We ran DD-r²SCANH on Ag2Au2SnPbO4 (space group C2, No. 5) (-1% biaxial strain in the (001) plane) and found that its calculated band gap is 1.64 eV.
When V6RuPd (space group Pm-3, No. 200) is calculated with SevenNet-0 (machine-learned potential), the lowest optical phonon at the zone centre (negative if imaginary) is 117.8 cm⁻¹.
We ran r2SCAN on Al5P2AsN2 (space group I-4m2, No. 119) (at 6 GPa) and found that its volume is 15.3 Å³/atom.
When AlB2N2P (space group I-4m2, No. 119) (+1.5% uniaxial strain along [110]) is calculated with sX-LDA, the calculated smallest direct gap is 1.899 eV.
We ran PET-MAD-S 1.6 (machine-learned potential) on Ti2InS (space group R3m) and found that its lowest optical phonon at the zone centre (negative if imaginary) is 71.71 cm⁻¹.
We ran HSE06 on Cs3RbSe2 (space group P-4m2) (on the lattice of Cs3RbTe2) and found that its calculated smallest direct gap is 2.266 eV.
When tetragonal silicon disulfide (space group I-42d, No. 122) (+0.8% biaxial strain in the (100) plane) is calculated with SG4, the energy relative to the unstrained cell is 0.490 meV/atom and the mean in-plane stress, positive in tension is 0.539 GPa.
We ran r2SCAN on PbCd2S3 (space group Imm2) (+4.5% uniaxial strain along [001], other dimensions held) (remark: without LO-TO splitting) and found that its top optical phonon is 269 cm-1.
We ran r2SCAN on W3Te4 (space group P63/m, No. 176) (on the lattice of Nb3Te4) and found that its density of states within about 0.4 eV of the Fermi level is 0.722 states/eV per atom.
We ran evGW@r²SCAN on InB3N4 (space group Cm) (+1% biaxial strain in the (001) plane) and found that its calculated band gap is 2.07 eV.
When Ti2N2O (space group I4/mmm) is calculated with PBEsol (remark: doubtful), the static permittivity is 33.2.
When galena (PbS) (space group Fm-3m) is calculated with PBEsol, the volume is 25.7 Å³/atom. In experiments on it, the volume is 26.06 Å³/atom (250 K, diffraction).
When orthorhombic lanthanum indate (space group Pnma, No. 62) (-2.25% uniaxial strain along [100]) is calculated with AM05, the volume is 13.9 Å³/atom. Experimentally, unstrained LaInO3 (Pnma) has a volume of 13.97 Å³/atom (295 K, diffraction).
We ran HSE06 on Mg2Hg2SSe3 (space group P3m1, No. 156) and found that its lowest optical phonon at the zone centre (negative if imaginary) is 22.47 cm⁻¹.
We ran r2SCAN on mercury telluride (space group F-43m, No. 216) (+0.5% biaxial strain in the (110) plane) (remark: without LO-TO splitting) and found that its top optical phonon is 99 cm-1. Measurements on HgTe (zinc blende, F-43m) find a highest zone-centre phonon of 116 cm⁻¹ (film, 1.5 K, resonant Raman scattering).
We ran PET-OMat-S (machine-learned potential) on ZnY3N (space group Pmmm, No. 47) and found that its bulk modulus is 64 GPa.
We ran PBEsol on LaInAl2N4 (space group I-4) (remark: without LO-TO splitting) and found that its top optical phonon is 677 cm-1.
We ran HSE06+D3(BJ) on N (space group Immm) (at 3 GPa) and found that its calculated smallest direct gap is 9.101 eV. Experimentally, N2 (Pa-3) has an optical gap of 8.5 eV (film, 6 K, VUV absorption).
We ran HSE06 on Hf2Sn (space group Cmmm, No. 65) (-1% biaxial strain in the (100) plane) and found that its volume is 21.4 Å³/atom.
When ScB3N4 (space group Pm, No. 6) is calculated with sX-LDA, the calculated smallest direct gap is 1.889 eV.
We ran r2SCAN on Ca2AlTaO6 (space group R-3, No. 148) and found that its energy of formation is -3.36 eV/atom.
We ran HSE06+D3 on Hg2SbPO4I2 (space group Pm) and found that its volume is 22.4 Å³/atom.
When Cu2IrHg (space group P4/mmm, No. 123) (on the lattice of Cu2IrZn) is calculated with optB88-vdW, the density of states within about 0.2 eV of the Fermi level is 0.480 states/eV per atom and the mean Fermi velocity is 5.203 10⁵ m/s.
When K2NaLiCu4Se4 (space group C2/m, No. 12) is calculated with HISS, the hole mass (harmonic mean over directions) is 0.307 m_e, the shear modulus (Hill average) is 22.38 GPa, the Young's modulus (Hill average) is 56.72 GPa, the highest zone-centre vibration of the computed cell is 230.0 cm⁻¹, the Poisson's ratio (Hill average) is 0.267 and the longitudinal speed of sound in a polycrystal is 4.001 km/s.